How well do first-principles methods describe C2H9N5O7 (P-1)?

Volume. Measurements give 8.56 Å³/atom (173 K, diffraction). Calculations give 8.13 Å³/atom with r²SCAN+rVV10, 8.241 Å³/atom with r²SCAN+D3(BJ) and 8.429 Å³/atom with rVV10.